Compound  Space group  System  Theory  Remark  top zone-centre optical mode [1/cm]  expt.
rubidium lead cadmium telluride (Rb2PbCd2Te4)  C2/m  -  HSE06  without LO-TO splitting  162  -
beryllium cadmium zinc sulfide (Be2CdZn2S5)  R3m  +3% (11-20) biaxial strain  MACE-MPA-0 (machine-learned potential)  without LO-TO splitting  545  -
CdAu2SiTe4  I-4  using the Au2ZnSiTe4 cell parameters  r2SCAN  without LO-TO splitting  341  -
LaIrZn  P-6m2  +2.4% uniaxial strain along [1-100]  HSEsol  without LO-TO splitting  230  -
AlZr2Ti intermetallic  P4/mmm  -  EAM (force field)  without LO-TO splitting  245  -
cadmium lead oxide (CdPbO3)  R-3  using the CdSnO3 cell parameters  LDA  without LO-TO splitting  612  -
copper tin fluoride (CuSnF6)  P-1  uniaxial strain ∥ [010]: -1.5%  CHGNet 0.3.0 (machine-learned potential)  without LO-TO splitting  506  -
niobium vanadium oxide (NbVO5)  Pnma  -  PET-OMAD-S (machine-learned potential)  without LO-TO splitting  1014  -
W2AlRh intermetallic  Pmm2  -  HSE06  without LO-TO splitting  342  -
double perovskite Cs2AgSbBr6  Fm-3m  -  r2SCAN  without LO-TO splitting  171  -
Nb4C2SnS  P-6m2  -  PBEsol  without LO-TO splitting  661  -
GaAl3As3Sb  R3m  -  PBEsol  without LO-TO splitting  368  -
AsSCl  P63mc  -  PET-MAD-S 1.6+D3(BJ) (machine-learned potential)  without LO-TO splitting  346  -
TeAsCl  P3m1  -  PET-MAD-S 1.6+D3(BJ) (machine-learned potential)  without LO-TO splitting  232  -
BaPbTe2  R-3m  -  PBEsol  without LO-TO splitting  103  -
silver lead antimonide (AgPbSb)  F-43m  -  PBEsol  without LO-TO splitting  106  -
lanthanum copper zinc silicide (La2CuZnSi2)  P-6m2  -  PET-OMAD-S (machine-learned potential)  without LO-TO splitting  325  -
CuAl intermetallic  Pm-3m  +2.4% (001) biaxial strain  HISS  without LO-TO splitting  250  -
Ca2PCl  R-3m  -  LDA  without LO-TO splitting  284  -
Hf3Fe2Ni intermetallic  P4/mmm  -  BLYP  without LO-TO splitting  208  -
Hf2WIn  P4/mmm  -  PET-OMat-S (machine-learned potential)  without LO-TO splitting  166  -
PbTe (lead monotelluride)  P63/mmc  -  SevenNet-l3i5 (machine-learned potential)  without LO-TO splitting  97  PbTe (rocksalt, Fm-3m): highest zone-centre phonon 31.46 cm⁻¹ (296 K, inelastic neutron scattering)
NbIrTiAl  F-43m  -  HSE06  not the ground state; without LO-TO splitting  318  -
ScRuGa5 intermetallic  P4/mmm  -  r2SCAN  without LO-TO splitting  276  -
beryllium cadmium zinc telluride (Be3CdZn3Te7)  R3m  -  PBEsol  without LO-TO splitting  485  -
AgAlO2 (silver aluminium oxide)  P63/mmc  +1.5% (11-20) biaxial strain  r2SCAN  without LO-TO splitting  786  unstrained AgAlO2 (3-layer polytype, R-3m): highest zone-centre phonon 711 cm⁻¹ (powder, Raman)
SrIn4 intermetallic  I4/mmm  -  PET-MAD-S 1.6 (machine-learned potential)  without LO-TO splitting  177  -
CsBa2F5  I4/mmm  -  WC  without LO-TO splitting  341  -
La2YSn intermetallic  P4/mmm  -  PBEsol  without LO-TO splitting  154  -
TiZnNi6 intermetallic  Cmmm  using the ZrTiNi6 cell parameters  r2SCAN  without LO-TO splitting  234  -
Ga2MgSeS2Te  P1  -  PBEsol  without LO-TO splitting  336  -
barium tin oxide (BaSn2O3)  C2/c  -  PBEsol  without LO-TO splitting  597  -